DFT results

GW (G0W0@HSE06) run on In3Al3P2As4 (P3m1, trigonal) finished: onset of strong absorption (10 per μm) = 2.906 eV, reflectance at 589 nm = 28.26 %, refractive index at 589 nm = 3.264, extinction coefficient at 589 nm = 0.133, refractive index at 193 nm = 1.945, extinction coefficient at 193 nm = 2.839
r2SCAN run on FeCo3B4 (Pm, monoclinic), ε_[010] = -2.25%, uniaxial finished: density of states within about 0.2 eV of the Fermi level = 0.337 states/eV per atom, spin polarisation near the Fermi level = -37.71 %, largest spin moment on one atom = 1.555 μB
PBEsol run on ordered MgSe0.125Te0.875 (Fmm2, orthorhombic), (100) biaxial strain, ε = +1.5% finished: volume = 32.9 Å³/atom
HSE06 run on Al4InGaP4As2 (Cm, monoclinic), ε_[001] = +3%, uniaxial finished: calculated smallest direct gap = 2.323 eV
HSE06 run on Ni2PtAl3 (P3m1) finished: calculated band gap = 0.00 eV
PET-OMAD-S (machine-learned potential) run on Zr2Hf2Ge3 (C2/m) (remark: without LO-TO splitting) finished: highest zone-center phonon frequency = 269 cm-1
PBEsol run on Ni5InCu4Bi2 (Cm) finished: formation energy = 0.10 eV/atom
MACE-MPA-0 (machine-learned potential) run on ordered HfS0.5Se0.5Te (Pmm2, orthorhombic), at a pressure of 2 GPa finished: volume = 27.8 Å³/atom
LDA run on L12 VCo3, (111) biaxial strain, ε = +3% finished: volume = 10.6 Å³/atom; vs experiment: unstrained VCo3 (P6/mmm): volume = 11.21 Å³/atom (diffraction)
PET-MAD-S 1.6 (machine-learned potential) run on K2ZrPoO6 (P4/mmm), P4/mmm order with 33% unlike pairs finished: volume = 14.4 Å³/atom
PBEsol run on CsRbPtC2 (P3m1) finished: bulk modulus = 39 GPa
LDA run on Cd3SnTe4 (Pm-3m, cubic), +1.5% [110]/[001] shear strain finished: density of states within about 0.2 eV of the Fermi level = 0.209 states/eV per atom, energy relative to the unstrained cell = 0.387 meV/atom, shear stress = 0.313 GPa
HSE06 run on ScGa2BN4 (R3m, rhombohedral) finished: density = 4.856 g/cm³, mean distance to the nearest neighbour = 1.819 Å, lattice constant a = 3.115 Å, lattice constant c = 30.68 Å, mean distance from the Ga site to its 4 nearest neighbours = 1.924 Å
LDA run on NpCuPO (P4/nmm, tetragonal) finished: net magnetic moment = 0.76 μB/atom
r2SCAN run on TaPd (P4/nmm, tetragonal) finished: bulk modulus = 221 GPa
PBEsol run on CsScMnI6 (P312, trigonal), (0001) biaxial strain, ε = -3% finished: strain normal to the (0001) plane = 3.331 %